Task: estimate the GGA-PBEsol result for Ca2CoPtN in P4/mmm.
Answer: basal-plane resistivity scaling figure of merit (ρ0λ) 64.64 10⁻¹⁶ Ω m², ρλ product along [001] 7.126 10⁻¹⁶ Ω m², Voigt-Reuss-Hill Poisson ratio ν_VRH 0.298, longitudinal sound velocity vl (polycrystalline) 4.807 km/s, transverse sound velocity vt of the polycrystalline aggregate 2.580 km/s and Debye characteristic temperature from elastic data 334.9 K

Q: What does AM05 give for MgCdZn4Se2Te4 in C222 (+2.4% shear strain between [100] and [010])?
A: The calculated smallest valence-to-conduction band gap at the same k-point is 1.068 eV.

Task: estimate the PBEsol+DMFT result for NbOFBr2 in C2.
Answer: largest long-lived d-shell local moment in the paramagnetic state 0.000 Bohr magnetons and maximum short-time (τ = 0) d-shell moment 1.447 Bohr magnetons

Task: estimate the HSE result for ordered Cd0.25Zn0.75S0.5Se0.5 in R3m.
Answer: formation energy per atom -0.85 eV per atom

Task: estimate the rVV10 result for InGeS3 in C2/m.
Answer: formation energy per atom -0.48 eV per atom

Task: estimate the r²SCAN result for marcasite-type ruthenium diarsenide (+1% uniaxial strain along [001]).
Answer: lowest ω_opt(Γ) (< 0 if imaginary) 133.6 cm-1, Tr(κL)/3 at room temperature 33.85 W/m-K and isotropic average of the lattice thermal conductivity tensor at room temperature in the absence of isotopic disorder 37.07 W/m-K
Experiment gives unstrained RuAs2 (Pnnm) a thermal conductivity of 16 W/(m K) (polycrystal, 295 K, laser flash).

Q: What does PET-OMAD-S (machine-learned potential) give for hexagonal osmium monoboride?
A: The B0 is 348 GPa.
In experiments on it, the bulk modulus is 431 GPa (powder).

Task: estimate the PET-OMAD-S (machine-learned potential) result for WMo2Pt in P4/mmm.
Answer: formation energy per atom -0.07 eV per atom

Task: estimate the HSE result for RbScGeCl6 in P312 (-2.25% biaxial strain in the (10-10) plane).
Answer: lowest ω_opt(Γ) (< 0 if imaginary) 15.97 cm-1

Task: estimate the HLE17 result for InAsS4 in I-4.
Answer: effective mass of electrons 1.30 mₑ

Task: estimate the PET-OMat-S (machine-learned potential) result for A15 Nb3Au (+1.5% biaxial strain in the (111) plane).
Answer: strain-induced change in total energy 1.908 meV/atom and half-trace of the in-plane stress tensor (compression negative) 1.275 GPa

Task: estimate the r2SCAN+rVV10 result for RhSn2 in Fm-3m (+2% biaxial strain in the (001) plane).
Answer: N(E) within ~0.2 eV of EF 0.367 states/eV per atom, average electron speed at the Fermi level 8.614 10⁵ m/s, strain-induced change in total energy 7.885 meV/atom and half-trace of the in-plane stress tensor (compression negative) 3.101 GPa

Q: What does r²SCAN give for ordered SrZr0.5Ti0.5O3 in C2/m (-0.8% biaxial strain in the (001) plane)?
A: The calculated smallest valence-to-conduction band gap at the same k-point is 3.159 eV.

Q: What does r²SCAN give for Mo3CP2 in R32?
A: The N(E) within ~0.4 eV of EF is 0.424 states/eV per atom, the polycrystalline shear modulus in the Voigt-Reuss-Hill approximation is 144.3 GPa, the modulus of elasticity (Hill average) is 365.1 GPa, the Γ-point frequency of the computational cell's topmost phonon branch is 474.1 cm-1, the mixing enthalpy with respect to P-6m2 MoP and P-6m2 MoC is 185.1 meV/atom and the Voigt-Reuss-Hill Poisson ratio ν_VRH is 0.265.

Task: estimate the PBE0-1/3 result for TiSi2C3 in Imm2.
Answer: calculated smallest valence-to-conduction band gap at the same k-point 3.114 eV

Task: estimate the GAM result for HfZrCSe in R3m.
Answer: volume per atom 16.2 Å³ per atom

Q: What does GGA-PBEsol give for AgCuSc2Se4 in I-42m?
A: The volume per atom is 24.9 Å³ per atom.

Task: estimate the SevenNet-0 (machine-learned potential) result for Sr2Au in Fm-3m.
Answer: formation energy per atom -0.58 eV per atom

Q: What does PET-OMat-S (machine-learned potential) give for NaAlS2 in P-3m1?
A: The lowest ω_opt(Γ) (< 0 if imaginary) is 126.4 cm-1.

Task: estimate the PET-OMat-S (machine-learned potential) result for TaRuN in P4/nmm.
Answer: Γ-point frequency of the computational cell's topmost phonon branch 602.3 cm-1

Q: What does MACE-MPA-0 (machine-learned potential) give for SrNiP in P-6m2?
A: The elastic stiffness coefficient c44 is 37.73 GPa, the Voigt-Reuss-Hill Poisson ratio ν_VRH is 0.248, the longitudinal sound velocity vl (polycrystalline) is 5.159 km/s, the transverse sound velocity vt of the polycrystalline aggregate is 2.988 km/s and the Debye characteristic temperature from elastic data is 363.3 K.

Task: estimate the HSE06+BSE result for silicon carbide (SiC) in P42/mnm (-0.8% biaxial strain in the (001) plane).
Answer: refractive index n at 589 nm with electron-hole interaction 2.661
When unstrained SiC (phase not stated) is measured, the refractive index is 2.654.

Q: What does r2SCAN+SOC give for Ti4TaPd3 in P4/mmm?
A: The calculated energy band gap is 0.00 eV.

Task: estimate the PBEsol+DMFT result for Ti2GaSb3 in P-4m2.
Answer: largest long-lived d-shell local moment in the paramagnetic state 0.149 Bohr magnetons, maximum short-time (τ = 0) d-shell moment 1.657 Bohr magnetons and m*/m_band 1.141